{"compound": "monoclinic Cs3Co2O5", "space_group": "C2/m", "method": "r²SCAN+U", "remark": "the magnetic order is undecided", "net magnetization [μB/atom]": 0.0}
{"compound": "trigonal BiCmCl6", "space_group": "P-3", "method": "HSE06 hybrid DFT", "calculated Eg^dir [eV]": 4.76}
{"compound": "orthorhombic HfNi2Be6", "space_group": "Pmmn", "method": "the learned potential PET-OMATPES, at its own relaxed structure and not DFT's", "equilibrium volume V0 from a machine-learned potential [Å³ per atom]": 10.18, "formation energy calculated with a machine-learned force field (MLFF) [eV per atom]": -0.188, "energy relative to competing phases (MLIP) [meV/atom]": 177}
{"compound": "NaSrN", "space_group": "P4/nmm", "method": "r2SCAN meta-GGA", "mass density [g/cm^3]": 4.04, "cohesive energy per atom [eV per atom]": 2.75}
{"compound": "tetragonal MgCdSiS4", "space_group": "I-4", "method": "HSEsol", "volume per atom [Å³ per atom]": 24}
{"compound": "tetragonal Ag2BaSiSe4", "space_group": "I-42m", "method": "HSE06 hybrid DFT", "calculated energy band gap [eV]": 1.2, "experiment": "band gap = 1.83 eV (tetragonal)"}
{"compound": "cubic Li2AuSb", "space_group": "F-43m", "method": "DFT (PBE)", "volume per atom [Å³ per atom]": 18, "experiment": "volume = 16.71 Å³/atom (diffraction)"}
{"compound": "orthorhombic SrNi3Rh2Sb3", "space_group": "Cmcm", "method": "DFT (PBE)", "formation energy [eV per atom]": -0.4}